{"formula": "MnP-type PtGe", "sg": "Pnma", "case": "(010) surface, 7.4 Å film", "xc": "revPBE", "remark": "doubtful: it includes the strain energy of another functional's geometry", "surface energy per unit area [J/m^2]": 1.04}
{"formula": "AuAg2", "sg": "P-3m1", "case": "(0001) surface, 14.5 Å film", "xc": "EAM (force field)", "surface energy per unit area [J/m^2]": 0.78}
{"formula": "CdSiCTe", "sg": "R3m", "xc": "DFT-LDA", "calculated band gap Eg [eV]": 0.00}
{"formula": "trigonal Sr2H3I", "sg": "P-3m1", "case": "neutral hydrogen-site vacancy (12-fold site), 24 atoms per supercell", "xc": "r2SCAN meta-GGA", "mean outward relaxation of the nearest neighbours around the defect [angstrom]": -0.007, "maximum change in position of a host atom [angstrom]": 0.049}
{"formula": "YB6", "sg": "Pm-3m", "case": "Hf substituting for Y, 1 in 8", "xc": "DFT (PBE)", "substitutional energy [eV]": 2.63}
{"formula": "monoclinic HfAg2BaO4", "sg": "C2/m", "xc": "DFT (PBE)", "V/N [Å^3/atom]": 18.5}
{"formula": "trigonal Ge6SiC", "sg": "P3m1", "xc": "r2SCAN meta-GGA", "near-Fermi-level density of states (DOS, window half-width ≈ 0.4 eV) [states/eV per atom]": 0.076}
{"formula": "trigonal Si2SnC", "sg": "P31m", "xc": "PET-MAD-S 1.6 (machine-learned potential)", "bulk modulus K [GPa]": 112}
{"formula": "ordered In0.5Ga0.5O", "case": "cadmium at the indium position in a sheet, with 25% cadmium", "xc": "DFT (PBEsol)", "calculated largest spacing between adjacent energy levels near the Fermi level [eV]": 0.383, "calculated ε(lowest unoccupied) − ε(highest occupied) [eV]": 0.000}
{"formula": "TlSbTe2", "sg": "R-3m", "case": "(11-20) surface, 6.7 Å film", "xc": "DFT (PBE)", "average distance from each atom to its closest neighbor [angstrom]": 3.133, "geometric slab thickness excluding atomic radii [angstrom]": 4.728, "minimum atomic pair distance r_min [angstrom]": 2.982}
{"formula": "monoclinic IrRu2HfO8", "sg": "P2/m", "xc": "MACE-MPA-0 (machine-learned potential)", "formation enthalpy [eV atom⁻¹]": -1.66}
{"formula": "orthorhombic ordered Sn0.5Si0.5O2", "sg": "Cmmm", "xc": "HSE06@PBE", "calculated Eg^dir [eV]": 4.126}
{"formula": "tetragonal InP", "sg": "I-4m2", "case": "(001) biaxial strain, ε∥ = +2%", "xc": "DFT (PBEsol)", "a [angstrom]": 4.233, "lattice constant c [angstrom]": 5.762}
{"formula": "tetragonal ordered CdS0.5Se0.5", "sg": "P4/mmm", "xc": "revPBE", "remark": "doubtful", "near-Fermi-level density of states (DOS, window half-width ≈ 0.2 eV) [states/eV per atom]": 0.081}
{"formula": "perovskite LuLaO3", "case": "chlorine at the oxygen position (4-fold site), with 8.33% chlorine", "xc": "r2SCAN+rVV10", "maximum site-projected spin moment [μ_B]": 0.203}
{"formula": "anatase (TiO2)", "case": "(110) surface, film thickness 6.6 Å", "observed": "bulk TiO2 (anatase, I41/amd): band gap = 3.2 eV (bulk value)", "xc": "HSE06 hybrid DFT", "calculated band gap Eg [eV]": 3.73}
{"formula": "tetragonal IrLaP", "sg": "I41md", "case": "(110) surface, film thickness 7.3 Å", "xc": "r2SCAN meta-GGA", "near-Fermi-level density of states (DOS, window half-width ≈ 0.2 eV) [states/eV per atom]": 0.446}
{"formula": "fluorite-type Al2Pt", "case": "neutral interstitial carbon atom, in the platinum-rich limit, using a cell of 24 atoms", "xc": "MACE-MPA-0 (machine-learned potential)", "energy of formation [eV]": 2.80}
{"formula": "monoclinic Al2GaInAs2Sb2", "sg": "Pm", "xc": "r2SCAN meta-GGA", "bulk modulus K [GPa]": 57}
{"formula": "orthorhombic CrLuO3", "sg": "Pnma", "case": "(100) surface, film thickness 5.5 Å", "xc": "DFT (PBEsol)", "remark": "not the ground state", "magnetic moment per atom [μ_B/atom]": 0.60}
{"formula": "ordered In0.5Ga0.5Te", "case": "mercury at the gallium position in a sheet, 1 out of 9", "xc": "HSE06 hybrid DFT", "electron affinity [eV]": 5.21}
{"formula": "TiPdZn2", "sg": "P4/mmm", "case": "In substituting for Zn, 12.5% In", "xc": "DFT (PBE)", "near-Fermi-level density of states (DOS, window half-width ≈ 0.4 eV) [states/eV per atom]": 0.720}
{"formula": "rhombohedral GaInPAs", "sg": "R3m", "xc": "PBE0", "calculated largest spacing between adjacent energy levels near the Fermi level [eV]": 1.609, "calculated ε(lowest unoccupied) − ε(highest occupied) [eV]": 1.609}
{"formula": "orthorhombic Co3Pt", "sg": "Cmmm", "xc": "DFT-LDA", "magnetic moment per atom [μ_B/atom]": 1.33}
{"formula": "orthorhombic GeSe", "case": "freestanding sheet, 1 layer thick", "observed": "GeSe (Pnma): smallest direct gap = 1.52 eV (nanostructure, 4 layers, diffuse reflectance)", "xc": "HSE06 hybrid DFT", "calculated Eg^dir [eV]": 1.599}
{"formula": "rhombohedral Cu3TeS3Cl", "sg": "R3m", "case": "neutral copper-site vacancy, 32-atom simulation cell, with respect to the elemental phases", "xc": "DFT (PBE)", "energy of formation [eV]": 0.48}
{"formula": "orthorhombic ordered Mg0.875Zn0.125S", "sg": "Cmmm", "case": "neutral magnesium-site vacancy (site 2 of 4), 32 atoms per supercell", "xc": "r2SCAN meta-GGA", "mean outward relaxation of the nearest neighbours around the defect [angstrom]": 0.083, "maximum change in position of a host atom [angstrom]": 0.086}
{"formula": "InGaO3", "sg": "P63/mmc", "case": "P substituting for O (3-fold site), 1 in 18", "xc": "DFT (PBE)", "a [angstrom]": 3.440, "lattice constant c [angstrom]": 12.26, "mean distance between the dopant and its 3 nearest neighbours [angstrom]": 2.229, "relative change in volume per atom [%]": 4.585}
{"formula": "orthorhombic Y5Gd", "sg": "Amm2", "case": "(010) surface, film thickness 3.6 Å", "xc": "SevenNet-l3i5 (machine-learned potential)", "remark": "doubtful", "surface energy per unit area [J/m^2]": 0.79}
{"formula": "orthorhombic ordered Ge0.75Si0.25O2", "sg": "Cmmm", "case": "arsenic at the oxygen position (site 3 of 3), 1 out of 16", "xc": "DFT (PBE)", "substitutional energy [eV]": 6.40}
{"formula": "matlockite PbFCl", "case": "(100) surface, film thickness 10.2 Å", "xc": "RPBE", "surface energy per unit area [J/m^2]": 0.27}
{"formula": "L12-ordered NiPt3", "case": "neutral platinum on the nickel site, in the platinum-rich limit, using a cell of 32 atoms", "xc": "DFT (PBE)", "energy of formation [eV]": 0.13}